formula  symmetry  system  method  remark  result  expt.
SnGe2C3  Imm2  (010) surface, 20.0 Å film, hydrogen-capped  DFT (PBEsol)  -  distance between the film's outermost nuclei other than H 18.47 Å; shortest distance between two atoms other than H 1.957 Å  -
R8 Ge  No. 148  substitutional silicon dopant (site 1 of 2), substituted fraction x = 1/32  DFT (PBEsol)  -  density of states within about 0.4 eV of the Fermi level 0.144 states/eV per atom  -
trigonal ordered WS₀.₂₅Se₁.₇₅  No. 156  neutral selenium on the tungsten site (site 1 of 4), calculated in a cell of 36 atoms  DFT-LDA  -  net spin moment of the cell 0.001 μB; largest spin moment on one atom 0.000 μB  -
orthorhombic Cd₂MgS₃(010) surface  No. 44  d_slab = 6.1 Å  r2SCAN meta-GGA  -  electron affinity 3.68 eV  -
PtTe  R-3m  -  DFT (PBEsol)  -  lattice constant a 3.977 Å; lattice constant c 19.72 Å  a = 3.953, c = 19.794 Å (single crystal, 200 K, single-crystal X-ray diffraction)
rhombohedral AlGaNAs(112̄0) surface  No. 160  d_slab = 3.6 Å  DFT (PBE)  -  surface energy 0.16 J/m2  -
ZrN  -  thin film exposing the (101̄0) face, thickness ~11 Å, As replacing the outermost N atoms  DFT (PBEsol)  -  mean distance to the nearest neighbour 2.338 Å; height between the outermost atoms 11.68 Å; distance from a replaced site to the nearest atom of the rest of the film 2.760 Å  -
theta-TaN(112̄0) surface  -  d_slab = 8.8 Å  r2SCAN meta-GGA  doubtful: it includes the strain energy of another functional's geometry  surface energy 3.47 J/m2  -
rhombohedral PtNi₃As₈  No. 148  -  DFT (PBEsol)  -  transverse speed of sound in a polycrystal 2.940 km/s; elastic Debye temperature 386.1 K  -
rhombohedral BiLi₅  No. 155  -  SevenNet-l3i5 (machine-learned potential)  -  elastic constant C44 7.64 GPa  -
monoclinic SnGe₂O₆  No. 5  -  rigid-ion Morse (force field)  -  elastic Debye temperature 234.9 K  -
monoclinic Au₂PTe₃I₂  No. 6  selenium atom occupying a tellurium lattice site (site 3 of 3), -1% biaxial strain in the (001) plane (indexed on the ordered cell), 16.7% Se doping  DFT (PBE)  -  lattice constant a 4.537 Å; lattice constant b 4.027 Å; lattice constant c 13.12 Å; mean distance from the doped site to its 3 nearest neighbours 2.593 Å; change in volume per atom -1.461 %  -
tetragonal CrTiN₂  No. 123  nickel atom occupying a chromium lattice site, substituted fraction x = 1/8  r2SCAN meta-GGA  -  density of states within about 0.4 eV of the Fermi level 0.325 states/eV per atom; spin polarisation near the Fermi level -30.06 %; largest spin moment on one atom 2.768 μB  -
K2TiF6  P-3m1  -  SevenNet-0 (machine-learned potential)  -  volume 15.6 Å³/atom  volume 14.63 Å³/atom (diffraction)
BiLaO₂I₂  -  two-dimensional crystal  DFT (PBEsol)  doubtful  electron affinity 5.13 eV  -
orthorhombic ordered Zr₀.₅Ti₀.₅S₂  No. 65  -  DFT (PBEsol)  -  computed band gap 0.00 eV  -
monoclinic Ga₉InAl₂N₁₂  No. 8  -  GFN1-xTB (tight binding)  -  bulk modulus 93 GPa  -
orthorhombic AlGa₂As₂Sb  No. 31  tin atom occupying an antimony lattice site, substituted fraction x = 1/4  PBE+D3(BJ)  -  computed gap between filled and empty levels 0.000 eV  -
NiIr₂  -  thin film exposing the (0001) face, parent-cubic {111} orientation, thickness of about 13 Å, with replacement of the outermost iridium by ruthenium  DFT (PBE)  -  computed band gap 0.00 eV  -
ordered AlSe₀.₅S₀.₅  -  neutral selenium vacancy in a sheet, calculated in a cell of 36 atoms  r2SCAN meta-GGA  doubtful  ionization energy 5.84 eV  -
hexagonal CuSrSb  No. 194  neutral antimony vacancy, calculated in a cell of 24 atoms  r2SCAN meta-GGA  -  density of states within about 0.4 eV of the Fermi level 0.242 states/eV per atom  -
PtNiAl2  Pmmm  (110) surface, 4.2 Å film  DFT (PBE)  -  work function 4.90 eV  -
tetragonal Ta₂Se  No. 129  hafnium atom occupying a tantalum lattice site (8-fold site), substituted fraction x = 1/16  DFT-LDA  -  density of states within about 0.4 eV of the Fermi level 0.508 states/eV per atom  -
MoMn  Cmmm  (100) surface, 7.8 Å film  DFT (PBE)  -  mean distance to the nearest neighbour 2.538 Å; distance between the film's outermost nuclei 6.381 Å; shortest distance between two atoms 2.456 Å  -